{"compound": "Pr7AuV4O32As4", "space_group": "I-42m, tetragonal", "method": "DFT-r2SCAN", "cell volume per atom [Å3/atom]": 14.3}
{"compound": "Zn8Al7GeSiP7S8", "space_group": "Cm", "method": "r²SCANh", "cell volume per atom [Å3/atom]": 20.1}
{"compound": "ScGe5Nb18S36", "space_group": "P321, trigonal", "method": "DFT-r2SCAN", "cell volume per atom [Å3/atom]": 19.8}
{"compound": "Al3C4", "space_group": "P6_3/mmc, hexagonal", "method": "DFT-r2SCAN", "cell volume per atom [Å3/atom]": 11.3}
{"compound": "Cu7K40AsO16Se8", "space_group": "Fmm2, orthorhombic", "method": "HSEsol", "cell volume per atom [Å3/atom]": 26.4}
{"compound": "PtTe", "space_group": "P4/nmm", "method": "r²SCAN+rVV10", "cell volume per atom [Å3/atom]": 22.5, "measured": "PtTe (P63/mmc): volume 19.93 Å³/atom (diffraction)"}
{"compound": "NiAlBO4", "space_group": "Pnma", "method": "r²SCAN+U", "cell volume per atom [Å3/atom]": 8.6}
{"compound": "Ga2Cu2Li4Cs4Se5S3", "space_group": "P1, triclinic", "method": "DFT-r2SCAN", "cell volume per atom [Å3/atom]": 25.1}
{"compound": "TaSn8Cr7YAs7O48", "space_group": "Cmm2, orthorhombic", "method": "r²SCAN+U", "cell volume per atom [Å3/atom]": 10.7}
{"compound": "ZnH2O", "space_group": "P3m1, trigonal", "method": "DFT-r2SCAN", "cell volume per atom [Å3/atom]": 10.1}
{"compound": "TiMoGa2Ge2", "space_group": "P-1", "method": "DFT-r2SCAN", "cell volume per atom [Å3/atom]": 15.4}
{"compound": "AlCuGe2P4", "space_group": "Pc, monoclinic", "method": "DFT-r2SCAN", "cell volume per atom [Å3/atom]": 19.4}
{"compound": "Zr19Te20", "space_group": "R3m", "method": "DFT-r2SCAN", "cell volume per atom [Å3/atom]": 24.8}
{"compound": "Zn3Mg", "space_group": "P6_3/mmc, hexagonal", "method": "DFT-r2SCAN", "cell volume per atom [Å3/atom]": 15.5}
{"compound": "PaSr4N4", "space_group": "C2/m, monoclinic", "method": "r²SCAN+rVV10", "cell volume per atom [Å3/atom]": 20.4}
{"compound": "LiB", "space_group": "P6_3/mmc, hexagonal", "method": "DFT-r2SCAN", "cell volume per atom [Å3/atom]": 10.9}
{"compound": "AlBe3N3", "space_group": "P-31m, trigonal", "method": "DFT-r2SCAN", "cell volume per atom [Å3/atom]": 7.3}
{"compound": "TaSc4Ge3", "space_group": "I4/mcm, tetragonal", "method": "DFT-PBEsol", "cell volume per atom [Å3/atom]": 18.4}
{"compound": "Pb4Al2TaZr7MgN4", "space_group": "Pm, monoclinic", "method": "DFT-r2SCAN", "cell volume per atom [Å3/atom]": 18.9}
{"compound": "orthorhombic perovskite GaYO3", "method": "r²SCAN+rVV10", "cell volume per atom [Å3/atom]": 10.9}
{"compound": "Zn4YKP4", "space_group": "P-3m1, trigonal", "method": "r²SCAN+rVV10", "cell volume per atom [Å3/atom]": 20.0}
{"compound": "MoGa15N16", "space_group": "Cm, monoclinic", "method": "DFT-r2SCAN", "cell volume per atom [Å3/atom]": 11.6}
{"compound": "AlCdKP2", "space_group": "P2/m, monoclinic", "method": "DFT-r2SCAN", "cell volume per atom [Å3/atom]": 23.8}
{"compound": "Al12Cs3O5N9", "space_group": "P-42m, tetragonal", "method": "r²SCAN+rVV10", "cell volume per atom [Å3/atom]": 17.7}
{"compound": "Al5Ru12Zr9Cs2Sb2", "space_group": "P-4m2, tetragonal", "method": "DFT-PBEsol", "cell volume per atom [Å3/atom]": 19.3}
{"compound": "HfMo6S14I4Br2Cl6", "space_group": "C2/m", "method": "r²SCAN+rVV10", "cell volume per atom [Å3/atom]": 26.5}
{"compound": "scheelite-type MoSrO4", "method": "r²SCAN+rVV10", "cell volume per atom [Å3/atom]": 14.4, "measured": "volume 14.59 Å³/atom (diffraction)"}
{"compound": "Ir2PdO6", "space_group": "P4_2/mnm, tetragonal", "method": "DFT-r2SCAN", "cell volume per atom [Å3/atom]": 10.7}
{"compound": "V6WO14", "space_group": "P42/mnm", "method": "DFT-r2SCAN", "cell volume per atom [Å3/atom]": 10.1}
{"compound": "HfO2", "space_group": "Pbca, orthorhombic", "method": "DFT-r2SCAN", "cell volume per atom [Å3/atom]": 11.5, "measured": "HfO2 (P21/c): volume 11.53 Å³/atom (diffraction)"}
{"compound": "Os10Ta3Zr2Sc5", "space_group": "R3m, rhombohedral", "method": "DFT-r2SCAN", "cell volume per atom [Å3/atom]": 16.4}
{"compound": "Os4Nd3Ge13", "space_group": "Pm-3n, cubic", "method": "DFT-r2SCAN", "cell volume per atom [Å3/atom]": 19.0}